Computed values

According to AM05+U, MgZnO2 [P3m1] (P3m1 order with 33% unlike pairs) (remark: doubtful: it includes the strain energy of another functional's geometry) has an energy relative to the P3m1 order with 17% unlike pairs of -2.361 meV/atom.
At the GW (G0W0 from PBEsol) level, zinc-blende SiC ((001) in-plane biaxial strain of +3%, no out-of-plane cell relaxation) shows a computed smallest direct gap of 5.420 eV. In experiments on unstrained SiC (cubic, F-43m), the smallest direct gap is 6.0 eV (300 K).
At the r²SCAN level, CuCoAl2 [Fm-3m] (on the lattice of IrCoAl2) (remark: doubtful; without LO-TO splitting) shows a highest zone-center phonon of 318 cm⁻¹.
According to PET-OMat-S (machine-learned potential), MgZnSSe [P3m1] has a lowest optical phonon at the zone centre (negative if imaginary) of 69.65 cm⁻¹.
At the EAM (force field) level, FeCoPdNi [Pmmm] (+2.4% shear strain between [001] and [100]) shows an energy relative to the unstrained cell of 1.850 meV/atom and a shear stress of 2.007 GPa.
According to PET-OMat-S (machine-learned potential), rhombohedral TaLi$_2$SbO$_6$ [R3] has a lowest optical phonon at the zone centre (negative if imaginary) of 153.8 cm⁻¹.
At the PBE level, orthorhombic VYB$_4$ [Pmmm] (remark: doubtful: it includes the strain energy of another functional's geometry) shows a formation energy of -0.61 eV per atom.
At the r²SCAN level, orthorhombic TiVSi$_2$ [Cmmm] shows a lattice constant a of 3.461 Å, a lattice constant b of 4.226 Å, a lattice constant c of 7.432 Å, a density of 4.734 g/cm³, a mean distance to the nearest neighbour of 2.513 Å and a shortest distance from Si to its first shell of neighbours of 2.486 Å.
According to PBEsol, L11 NiCu [R-3m] has a lattice constant a of 2.472 Å, a lattice constant c of 12.21 Å, a density of 9.425 g/cm³, a mean distance to the nearest neighbour of 2.472 Å and a shortest distance from Ni to another atom of 2.472 Å.
At the PET-OMat-S (machine-learned potential) level, L10 GaTi shows a formation energy of -0.47 eV per atom.
According to PBE, rhombohedral Sb (remark: without LO-TO splitting) has a highest zone-center phonon of 145 cm⁻¹. In the lab, Sb (R-3m) shows a highest zone-centre phonon of 150.1 cm⁻¹ (rhombohedral beta-antimony, Raman microscopy).
According to LDA, tetragonal BiPbMg$_2$Br$_3$ [P4/mmm] has a formation energy of -0.92 eV per atom.